{"formula": "braunite Mn₇SiO₁₂", "xc": "HSEsol", "calculated smallest direct gap [eV]": 1.85}
{"formula": "AlB2-type ZrB2", "sg": "P6/mmm", "xc": "r2SCAN", "lattice constant a [angstrom]": 3.167, "lattice constant c [angstrom]": 3.552, "lab value": "a = 3.168, c = 3.523 Å (hexagonal)"}
{"formula": "Cu2 Mg1 S4 Si1", "sg": "Pmn2₁, No. 31", "case": "geometry optimized with r2SCAN", "xc": "B3LYP", "calculated band-gap energy [eV]": 3.43, "lab value": "band gap = 3.2 eV (powder, UV/Vis/NIR diffuse reflectance)"}
{"formula": "schafarzikite (FeSb₂O₄)", "xc": "r2SCAN+D4", "lattice constant a [angstrom]": 8.601, "lattice constant c [angstrom]": 5.858, "lab value": "a = 8.609, c = 5.917 Å (tetragonal)"}
{"formula": "tetragonal YPO₄", "xc": "r2SCAN", "remark": "without LO-TO splitting", "highest Γ-point phonon frequency [cm⁻¹]": 1057, "lab value": "highest zone-centre phonon = 1058 cm⁻¹ (Raman)"}
{"formula": "L12 Mn₃Ir", "xc": "PBE0", "lattice constant a [angstrom]": 3.911, "lab value": "a = 3.794 Å (γ', ordered Cu3Au type)"}
{"formula": "rock-salt PbSe", "sg": "Fm3̄m, No. 225", "xc": "revPBE+D3", "remark": "of the electrons alone, at long wavelengths", "optical refractive index": 4.62, "optical birefringence": 0.000, "lab value": "refractive index = 4.75 (at 10000 nm, 300 K)"}
{"formula": "Mg2GeSe4", "sg": "Pnma", "case": "on the r2SCAN structure", "xc": "HSE06", "calculated band-gap energy [eV]": 2.43, "lab value": "band gap = 2.02 eV (orthorhombic, single crystal)"}